DFT results

We ran PBEsol on CdAgBi [P6₃mc] (remark: without LO-TO splitting) and found that its top zone-centre optical mode is 127 cm⁻¹.

We ran rigid-ion Morse (force field) on Ba₂Sn₃O₈ [C2/m] (remark: without LO-TO splitting) and found that its top zone-centre optical mode is 739 cm⁻¹.

We ran LDA on rock-salt TaC (remark: without LO-TO splitting) and found that its top zone-centre optical mode is 574 cm⁻¹.

We ran CHGNet 0.3.0 (machine-learned potential) on IrN₂ [P2₁/c] (remark: doubtful; without LO-TO splitting) and found that its top zone-centre optical mode is 814 cm⁻¹.

We ran PBEsol on BaGaPO [P3m1] (remark: without LO-TO splitting) and found that its top zone-centre optical mode is 546 cm⁻¹.

When ordered Ge₀.₆₂₅Si₀.₃₇₅ [Pm] (biaxially strained by +3.6% in the (001) plane, cell otherwise fixed) is calculated with GFN1-xTB (tight binding) (remark: without LO-TO splitting), the top zone-centre optical mode is 293 cm⁻¹.

When BaSrAuBi [F4̄3m] is calculated with r²SCAN (remark: without LO-TO splitting), the top zone-centre optical mode is 99 cm⁻¹.

When K₃LuBi₂O₈ [P3̄m1] is calculated with r²SCAN+D3(BJ)-ATM (remark: without LO-TO splitting), the top zone-centre optical mode is 761 cm⁻¹.

When Li₂CdGeSe₂Te₂ [C2] is calculated with r²SCAN (remark: without LO-TO splitting), the top zone-centre optical mode is 358 cm⁻¹.

When ordered CaZr₀.₅Ti₀.₅O₃ [C2/m] is calculated with SevenNet-l3i5 (machine-learned potential) (remark: without LO-TO splitting), the top zone-centre optical mode is 776 cm⁻¹.

We ran PET-OMAD-S (machine-learned potential) on Mg4VSbAs6 [Cm] (on the lattice of Mg4VPAs6) (remark: without LO-TO splitting) and found that its top zone-centre optical mode is 373 cm⁻¹.

When Ta₆C₅ [C2/m] (biaxially strained by +2% in the (001) plane, cell otherwise fixed) is calculated with PBEsol (remark: without LO-TO splitting), the top zone-centre optical mode is 722 cm⁻¹.

We ran r²SCAN on InAl₂BN₄ [P4̄2m] (remark: without LO-TO splitting) and found that its top zone-centre optical mode is 760 cm⁻¹.

When Mg3SnS4 [P4/mmm] is calculated with HSE06 (remark: without LO-TO splitting), the top zone-centre optical mode is 318 cm⁻¹.

When ZrAgAl [P6̄m2] (-1.5% uniaxial strain parallel to [0001]) is calculated with BLYP (remark: without LO-TO splitting), the top zone-centre optical mode is 275 cm⁻¹.

When Sr₂CaPd₃Si₆ [C2/m] is calculated with PBEsol (remark: without LO-TO splitting), the top zone-centre optical mode is 332 cm⁻¹.

When Ru₂Si [I4/mmm] (at the lattice parameters of Pt₂Si) is calculated with rev-vdW-DF2 (remark: without LO-TO splitting), the top zone-centre optical mode is 354 cm⁻¹.

When MgInAlO4 [Imma] is calculated with MACE-MPA-0 (machine-learned potential) (remark: without LO-TO splitting), the top zone-centre optical mode is 637 cm⁻¹.

When Pd₃Ge [Pm3̄m] (at the lattice parameters of Pd₃Sn) is calculated with PBEsol (remark: without LO-TO splitting), the top zone-centre optical mode is 188 cm⁻¹.

When rock-salt CsBr [Fm-3m] is calculated with LDA (remark: without LO-TO splitting), the top zone-centre optical mode is 84 cm⁻¹. Measurements on CsBr (Pm-3m) find a highest zone-centre phonon of 76.39 cm⁻¹ (measured phonon dispersion).

When GaGeIO6 [P312] (on the lattice of GaPbIO6) is calculated with PBEsol (remark: without LO-TO splitting), the top zone-centre optical mode is 621 cm⁻¹.

When Cd₅ZnSSe₅ [R3] (biaxially strained by +1% in the (0001) plane, cell otherwise fixed) is calculated with HSE12s (remark: without LO-TO splitting), the top zone-centre optical mode is 263 cm⁻¹.

We ran r²SCAN on Cd₂Sc₂O₅ [R3m] (remark: without LO-TO splitting) and found that its top zone-centre optical mode is 597 cm⁻¹.

When SrIrCuZn [R3m] is calculated with HSE06 (remark: without LO-TO splitting), the top zone-centre optical mode is 230 cm⁻¹.

We ran HSE06 on In₂BiSe [R3̄m] (remark: without LO-TO splitting) and found that its top zone-centre optical mode is 113 cm⁻¹.

When orthorhombic FeSe₂ (P = 8 GPa) is calculated with r²SCAN (remark: without LO-TO splitting), the top zone-centre optical mode is 348 cm⁻¹.

We ran optPBE-vdW on Ti₂CuGe [P4/mmm] (+1% equibiaxial strain in (001)) (remark: without LO-TO splitting) and found that its top zone-centre optical mode is 301 cm⁻¹.

We ran HSE06 on cinnabar-type HgTe (shear strain of +3.6% between the [112̄0] and [0001] directions) (remark: without LO-TO splitting) and found that its top zone-centre optical mode is 185 cm⁻¹. As measured, HgTe (zinc blende, F-43m) has a highest zone-centre phonon of 116 cm⁻¹ (film, 1.5 K, resonant Raman scattering).

We ran r²SCAN on W2GaC [P63/mmc] (at 4.5 GPa) (remark: without LO-TO splitting) and found that its top zone-centre optical mode is 644 cm⁻¹.

When TiZrSnS₆ [Cm] (+0.8% equibiaxial strain in (001)) is calculated with rVV10 (remark: without LO-TO splitting), the top zone-centre optical mode is 342 cm⁻¹.

We ran PBEsol on Li₂O [Fm3̄m] (+1.6% equibiaxial strain in (110)) (remark: without LO-TO splitting) and found that its top zone-centre optical mode is 529 cm⁻¹. As measured, unstrained Li2O (antifluorite, Fm-3m) has a highest zone-centre phonon of 520 cm⁻¹ (powder, Raman spectroscopy).

We ran PBEsol on Li₃ClI₂ [Imm2] (-1.5% equibiaxial strain in (001)) (remark: without LO-TO splitting) and found that its top zone-centre optical mode is 367 cm⁻¹.